Computed values

Na2Li4UO6 in P-3m1 by PBEsol+U+D3(BJ) → lowest q = 0 optical phonon frequency ν$_{opt}$ (minus sign if imaginary) -172.7 cm⁻¹
Pt$_5$Cu in Cmmm by MEAM (force field) → lowest q = 0 optical phonon frequency ν$_{opt}$ (minus sign if imaginary) 101.6 cm⁻¹
LiAgAlInS$_4$ in I$\bar{4}$, under +2.25% shear between [001] and [100] by HSE06 hybrid DFT → conduction-band effective mass 0.29 m₀
WRe3P6Sb2 in Cm by SevenNet-l3i5 (machine-learned potential) (remark: doubtful: it relaxed to a cell whose proportions differ from the given one's by over 8%; without LO-TO splitting) → top zone-centre optical mode 453 cm⁻¹
Ge2Ga2S5 in P-3m1 by TM → DOS within ~0.2 eV of E$_F$ 0.106 states/eV per atom
AlB2P2Sb in P3m1 by DFT (PBEsol) → bulk modulus B$_0$ 107 GPa
AuInGa$_4$Se$_8$ in P$\bar{4}$2m by optB86b-vdW (remark: doubtful: the gap is so narrow that the bands may be crossed or inverted) → calculated energy gap 0.14 eV
Ga$_6$S$_2$OSe$_6$ in Imm2 by HSE06 hybrid DFT → crystal density 4.462 g/cm^3, mean distance to the closest neighbouring atom 2.214 Å, lattice parameter a 11.24 Å, length of lattice vector b 11.52 Å, c-axis length 5.587 Å, average distance from the Ga site to its first coordination shell 2.318 Å
r-boron nitride in R3m, under +4.5% shear between [1$\bar{1}$00] and [11$\bar{2}$0] by HSE06+BSE → exciton binding energy (lowest direct state) 0.857 eV, lowest bright exciton energy 5.150 eV, refractive index at 589 nm including excitonic effects 2.203 [measured: unstrained BN (hBN, P63/mmc): exciton binding energy 149 meV, or 0.149 eV (single crystal, optical absorption and cathodoluminescence); unstrained BN (phase not stated): refractive index 2.1 (long-wavelength electronic limit)]
YAuSnS3 in Cmcm, -0.75% biaxial strain in the (001) plane by PET-MAD-S 1.6+D3(BJ) (machine-learned potential) → atomic volume 23.5 A^3/atom
HfMoSe4 in P-3m1 by HISS → calculated energy gap 0.00 eV
2H-YCuO2 in P63/mmc, -4.5% biaxial strain in the (0001) plane by r2SCANh → calculated energy gap 3.68 eV [measured: unstrained YCuO2 (phase not stated): optical gap 3.5 eV]
Pb$_4$SnSe$_2$Te$_3$ in R3m by DFT (PBEsol) → E$_{form}$ -0.42 eV atom⁻¹
Cd$_2$Hg$_2$SSe$_3$ in R3m by PBE0 → calculated min. direct gap 1.086 eV
AuPb in P63/mmc, on the lattice of AuSn by r2SCAN meta-GGA → stiffness matrix element C13 96.62 GPa, stiffness matrix element C33 170.7 GPa, stiffness matrix element C44 40.22 GPa, Poisson's ratio ν$_H$ in the Hill approximation 0.421
HfZr$_3$STe$_7$ in P3m1, at 1.5 GPa by rev-vdW-DF2 → calculated energy gap 0.00 eV
BaSrCrSnO$_6$ in F$\bar{4}$3m by HSEsol → calculated energy gap 0.00 eV
C$_6$H$_9$N$_3$S$_2$ in P2$_1$ by rVV10 → E$_{form}$ -0.11 eV atom⁻¹
UCu$_2$P$_2$O$_{10}$ in C2/m by PET-OMat-S (machine-learned potential) → atomic volume 13.6 A^3/atom
Hf$_5$Ag$_3$ in P4/mmm, cell parameters taken from Hf$_5$Pd$_3$ by DFT-LDA → DOS within ~0.2 eV of E$_F$ 0.725 states/eV per atom
Ca5Pt2Sn in I4/mcm, on the lattice of Sr5Pt2Sn by DFT (PBEsol) → DOS within ~0.4 eV of E$_F$ 0.505 states/eV per atom, Voigt–Reuss–Hill shear modulus 13.41 GPa, modulus of elasticity (Hill average) 32.63 GPa, stiffness matrix element C11 35.42 GPa, stiffness matrix element C12 17.91 GPa, stiffness matrix element C13 9.15 GPa
Hg3SeTe2 in C2 by DFT (PBEsol) → Voigt–Reuss–Hill shear modulus 14.65 GPa, modulus of elasticity (Hill average) 38.04 GPa, Poisson's ratio ν$_H$ in the Hill approximation 0.299, speed of sound (longitudinal, polycrystalline) 2.366 km s⁻¹, aggregate shear-wave velocity V$_S$ 1.268 km s⁻¹
CsCl-type lanthanum monoantimonide by r2SCAN meta-GGA → atomic volume 31.3 A^3/atom [measured: LaSb (Fm-3m): volume 34.17 Å³/atom (diffraction)]
Ca$_2$Hf$_7$O$_{16}$ in R$\bar{3}$ by SCAN (remark: doubtful: it includes the strain energy of another functional's geometry) → E$_{form}$ -3.86 eV atom⁻¹
HgPbS in P3m1 by r2SCAN+rVV10 → crystal density 8.712 g/cm^3, mean distance to the closest neighbouring atom 2.894 Å, lattice parameter a 4.179 Å, ⟨d$_{NN}$⟩ (Pb site, 3-fold coordination) 2.790 Å
UPtGa in P$\bar{6}$2m by SevenNet-l3i5 (machine-learned potential) → bulk modulus B$_0$ 123 GPa
C$_{10}$H$_6$Ga$_2$F$_4$N$_4$ in C2/m by HSE06+D3 → conduction-band effective mass 2.90 m₀
vacancy-ordered double perovskite Rb$_2$SeBr$_6$, uniaxial [111] strain of +1.2% by HSE06 hybrid DFT → atomic volume 34.7 A^3/atom
MnFe in P6mm by HSE06 hybrid DFT → DOS within ~0.2 eV of E$_F$ 0.393 states/eV per atom, spin polarisation in the vicinity of the Fermi level -40.72 %, largest on-site spin moment 3.946 μB
Co$_5$AlCu in I4mm, +0.8% biaxial strain parallel to (001) by EAM (force field) (remark: doubtful: it relaxed to a cell whose proportions differ from the given one's by over 8%) → elastic strain energy 0.429 meV atom⁻¹, ⟨σ$_∥$⟩ (tension positive) 0.690 GPa
CuFeBi in P4/nmm by r2SCAN meta-GGA → magnetization M 0.90 Bohr magnetons per atom
Mg3YTe4 in Cmmm, +3% biaxial strain in the (001) plane by r2SCAN meta-GGA → DOS within ~0.2 eV of E$_F$ 0.358 states/eV per atom, elastic strain energy 13.88 meV atom⁻¹, ⟨σ$_∥$⟩ (tension positive) 2.624 GPa